Calculated properties

1. Ge<sub>2</sub>SbGaTe<sub>5</sub> in P3m1, +1.6% biaxial strain in the (0001) plane, other dimensions held: MS2 theoretical band gap E<sub>g</sub> 0.00 eV
2. SnAl<sub>2</sub>Zn<sub>3</sub>O<sub>8</sub> in Cm: r2SCAN meta-GGA D<sub>calc</sub> 5.513 g/cm3, mean nearest-neighbour (NN) spacing 1.922 angstrom, unit-cell parameter a 17.16 angstrom, unit-cell parameter b 3.188 angstrom, c lattice constant 5.505 angstrom, β angle of the conventional unit cell 96.29 °
3. HfSiO<sub>4</sub> in F-43m, -1% biaxial strain in the (001) plane: SevenNet-l3i5 (machine-learned potential) (remark: without LO-TO splitting) highest optical phonon frequency at Γ 1060 cm^-1; vs measured: unstrained HfSiO4 (I41/amd): highest zone-centre phonon = 1018 cm⁻¹ (Raman spectroscopy)
4. Zn<sub>2</sub>CdSSe<sub>2</sub> in P3m1, at 1 GPa: DFT (PBEsol) lowest Γ-point phonon frequency excluding acoustic modes (imaginary reported as negative) 40.05 cm^-1
5. GeSi<sub>2</sub>N<sub>4</sub> in P2<sub>1</sub>/m: DFT (PBE) electron band mass 0.42 m0
6. BiSbSe<sub>2</sub>Te in R3m: optB88-vdW theoretical min. direct gap 0.421 eV; vs measured: BiSbSe2Te (tetradymite solid solution, R-3m): band gap = 0.3 eV (77 K, scanning tunneling spectroscopy)
7. Ni<sub>3</sub>PdCo<sub>2</sub> in P3m1, -3% biaxial strain in the (0001) plane: DFT-LDA magnetization M 0.90 μB per atom
8. AsRuO<sub>3</sub> in R3m, +1.6% biaxial strain in the (0001) plane, other dimensions held: DFT (PBE) theoretical band gap E<sub>g</sub> 0.00 eV
9. PbSrPI, 2D form: DFT (PBEsol) (remark: without LO-TO splitting) highest optical phonon frequency at Γ 267 cm^-1
10. CoPdGe in P6<sub>3</sub>/mmc: DFT (PBEsol) (remark: not the ground state) formation energy -0.14 eV/atom
11. BN, 2D form: RPBE lowest Γ-point phonon frequency excluding acoustic modes (imaginary reported as negative) 776.0 cm^-1
12. Ta<sub>3</sub>WSi<sub>2</sub>Ge<sub>2</sub> in Pm: DFT (PBEsol) formation energy -0.20 eV/atom